DFT results

| compound | symmetry | case | functional | remark | result | expt. |
|---|---|---|---|---|---|---|
| Rb$_3$OI | No. 221 | point defect $\mathrm{Te_{I}}$, 1 out of 7 | DD-r2SCANH | doubtful | calculated maximum gap around the Fermi energy 1.906 eV | - |
| cobaltite (CoAsS) | - | - | LDA | - | calculated maximum gap around the Fermi energy 0.842 eV; calculated energy gap between occupied and unoccupied states 0.842 eV | band gap = 0.5 eV (cobaltite) |
| HfTiS$_2$Se$_2$ | - | nanosheet | HSE06 | - | calculated maximum gap around the Fermi energy 0.873 eV; calculated energy gap between occupied and unoccupied states 0.873 eV | - |
| P | - | sheet | HSE06 | - | calculated maximum gap around the Fermi energy 1.584 eV; calculated energy gap between occupied and unoccupied states 1.584 eV | - |
| Fr4ClBr3 | Pm-3m | - | DD-RSH-CAM | - | calculated maximum gap around the Fermi energy 7.141 eV; calculated energy gap between occupied and unoccupied states 7.141 eV | - |
| InSnI$_3$ | No. 63 | point defect $\mathrm{S_{I}}$ (site 2 of 2), 1 out of 18 | PBEsol | doubtful | calculated maximum gap around the Fermi energy 0.822 eV | - |
| Sr3CoRuO6 | R-3c | Ta substituting for Ru, 1 in 4 | HSE06 | doubtful | calculated maximum gap around the Fermi energy 0.635 eV; calculated energy gap between occupied and unoccupied states 0.375 eV | - |
| Cs$_2$SbSnH | No. 2 | point defect $\mathrm{Sb_{i}}$[0], 30-atom simulation cell | DSH | doubtful | calculated maximum gap around the Fermi energy 0.780 eV | - |
| In$_5$Ga$_3$P$_3$As$_5$ | No. 25 | - | DSH | - | calculated maximum gap around the Fermi energy 0.954 eV; calculated energy gap between occupied and unoccupied states 0.954 eV | - |
| BiTaO$_4$ | No. 30 | point defect $\mathrm{V_{Ta}}$[0], 24-atom simulation cell | HSE06 | - | calculated maximum gap around the Fermi energy 1.676 eV; calculated energy gap between occupied and unoccupied states 0.000 eV | undoped BiTaO4 (phase not stated): band gap = 2.7 eV |
| Ag$_3$AsO$_4$ | No. 2 | point defect $\mathrm{V_{O}}$[0] (site 3 of 4), 32-atom simulation cell | GW (G₀W₀@r2SCAN) | - | calculated maximum gap around the Fermi energy 1.934 eV; calculated energy gap between occupied and unoccupied states 1.934 eV | Ag3AsO4 (P-43n): optical gap = 1.55 eV (from a Tauc plot for direct transitions, at an unstated temperature, by diffuse reflectance, on a powder) |
| orthorhombic LaGaO3 | Pnma | - | GW (G₀W₀@PBE) | - | calculated maximum gap around the Fermi energy 5.277 eV; calculated energy gap between occupied and unoccupied states 5.277 eV | band gap = 4.4 eV |